Simulation summary

RbFeMo2O8 in P-3, (10-10) surface, 14.8 Å film
functional: AM05
remark: not the ground state; doubtful: the gap is so narrow that the bands may be crossed or inverted
theoretical band gap: 0.05 eV

Pd8Te in I4/mmm, (110) surface, t_film = 11.7 Å
functional: PBEsol
theoretical band gap: 0.00 eV

Ga2Al10As7PSb4 in Cm
functional: HSE06
theoretical band gap: 0.30 eV

Pd2Au2Ag3 in C2/m, (110) surface, t_film = 11.0 Å
functional: r2SCAN+SOC
theoretical band gap: 0.00 eV

KBiSe2 in R3m, (11-20) surface, t_film = 4.2 Å
functional: GW (G₀W₀@r2SCAN)
theoretical band gap: 4.17 eV
observed: bulk KBiSe2 (R-3m): band gap = 1.09 eV (powder, diffuse reflectance)

Au4Cu in I4/mmm, (110) surface, t_film = 8.1 Å
functional: HSE06
theoretical band gap: 0.00 eV

TaAs in P63/mmc, (11-20) surface, t_film = 10.0 Å
functional: HSE06
theoretical band gap: 0.00 eV

Ti2TaNi in P4/mmm, (110) surface, t_film = 4.2 Å
functional: PBEsol+DMFT
theoretical band gap: 0.00 eV

TiSi in Cmcm, (010) surface, t_film = 14.0 Å
functional: HSE06
theoretical band gap: 0.00 eV
observed: bulk TiSi (Pnma): band gap = 0 eV (metallic, no gap)

Cd2HgSSe2 in P3m1
functional: PBEsol
theoretical band gap: 0.00 eV

CeScSi in I4/mmm
functional: PBEsol+SOC
theoretical band gap: 0.00 eV

cubic spinel Zn2GeO4
functional: HSE06
theoretical band gap: 3.37 eV
observed: Zn2GeO4 (R-3): band gap = 4.68 eV

CrMn2Ni in P4/mmm, (110) surface, t_film = 8.2 Å
functional: PBEsol
remark: doubtful
theoretical band gap: 0.00 eV

arsenopyrite-type IrN2, (010) surface, t_film = 9.8 Å
functional: TPSS
theoretical band gap: 0.00 eV

CsAlC2O6 in P-1
functional: r2SCAN
theoretical band gap: 5.23 eV

Hf2Ni2Au in P4/mbm
functional: PBEsol+DMFT
theoretical band gap: 0.00 eV

CdHgGeSe4 in I-4
functional: HSE06
theoretical band gap: 1.62 eV

cubic perovskite SrMnO3
functional: HSE06
remark: doubtful
theoretical band gap: 0.47 eV
observed: SrMnO3 (4H hexagonal perovskite, P63/mmc): band gap = 2.5 eV (film, UV-Vis transmission)

Al5Sb3Se3 in Pmm2
functional: AM05
theoretical band gap: 0.82 eV

NbPt2 in I4/mmm, (110) surface, t_film = 4.8 Å
functional: HSE06
theoretical band gap: 0.00 eV

HfZrCoSi2 in I-4m2, (100) surface, t_film = 3.8 Å
functional: HSE06
theoretical band gap: 0.00 eV

Au4CuGa, (010) surface slab, t_film ≈ 11 Å, surface ∥ parent {001}_tet, Ag replacing the outermost Au
functional: HSEsol
theoretical band gap: 0.00 eV

PdIrTe3 in Cmc21, (110) surface, t_film = 8.0 Å
functional: LDA
theoretical band gap: 0.00 eV

BeZnTe2 in P3m1
functional: HLE17
theoretical band gap: 2.51 eV